Simulation summary

## Cl1 S1 Sc1 in Pmmn
r2SCAN results
theoretical minimum direct band gap: 2.440 eV

## Al2 In3 P2 Sb3 in R3m
HSE06 results
theoretical minimum direct band gap: 0.320 eV

## SrGeOSe2 in P212121
PBEsol results
theoretical minimum direct band gap: 2.191 eV
expt.: band gap 3.16 eV (orthorhombic)

## Mg2FeH6 (magnesium iron hydride) in Fm-3m
GW (G0W0 from PBE) results
theoretical minimum direct band gap: 2.964 eV

## Zn2SnSiAs4 in I-42m
MS2 results
theoretical minimum direct band gap: 0.400 eV

## Al1 As2 Ga1 In2 Sb2 in Cm
LAK results
theoretical minimum direct band gap: 0.585 eV

## C28H18P6 in P-1
N12-SX results
theoretical minimum direct band gap: 1.916 eV

## InOBr (indium oxybromide) in Pmmn, cell parameters taken from TlOBr
DSH results
theoretical minimum direct band gap: 4.344 eV

## CaIn2BaCl6 in R3, on the lattice of CaIn2PbCl6
r²SCAN0 results
theoretical minimum direct band gap: 5.411 eV

## Ca1 Hf1 Na1 Nb1 O6 in F-43m, cell parameters taken from NaSrHfNbO6
HSE06@PBE results
theoretical minimum direct band gap: 4.408 eV

## InP (indium phosphide), +4.5% shear, axes [001] and [110]
PBEsol+D3 results
theoretical minimum direct band gap: 0.528 eV
expt.: unstrained InP (cubic (-43m), F-43m): band gap 1.35 eV

## C10H4N2S2 in P-1, +0.5% (010) biaxial strain
DD-r²SCANH results
theoretical minimum direct band gap: 4.059 eV

## C7H5Br2NO2 in P-1, pressure: 1.5 GPa
B3LYP results
theoretical minimum direct band gap: 4.161 eV

## C4H9NO4Se in Pc
B3PW91 results
theoretical minimum direct band gap: 5.677 eV

## B2 Cu2 S1 Se3 in P1
PBEsol results
theoretical minimum direct band gap: 1.317 eV

## Ag6TeO6 in R-3
evGW0@PBEsol results
theoretical minimum direct band gap: 1.745 eV

## Cd1 Ge1 Rb2 Te4 in I-42m, cell parameters taken from Cs2CdGeTe4
GW (G0W0 from PBEsol) results
theoretical minimum direct band gap: 2.122 eV

## C12H12N2Se2 in P-1, at 3 GPa
r²SCAN+rVV10 results
theoretical minimum direct band gap: 2.096 eV

## InAl5P2Sb4 in Cm
HSEsol results
theoretical minimum direct band gap: 0.936 eV

## RbReO4 in I41/a, +2% biaxial strain in the (100) plane
HSE06 results
theoretical minimum direct band gap: 5.819 eV

## half-Heusler ZrNiSn in F-43m
PBEsol results
theoretical minimum direct band gap: 0.863 eV
expt.: smallest direct gap 1.0 eV (half-Heusler, single crystal, optical reflectivity with Kramers-Kronig analysis)

## S1 Se1 Zr1 in R3m
rev-vdW-DF2 results
remark: doubtful: the gap is so narrow that the bands may be crossed or inverted
theoretical minimum direct band gap: 0.873 eV

## IrI3 (iridium(III) iodide) in P-31m
HSE06 results
theoretical minimum direct band gap: 2.342 eV

## Mo2 S5 Te3 W2 in P3m1
r²SCAN+rVV10 results
remark: doubtful: the gap is so narrow that the bands may be crossed or inverted
theoretical minimum direct band gap: 0.696 eV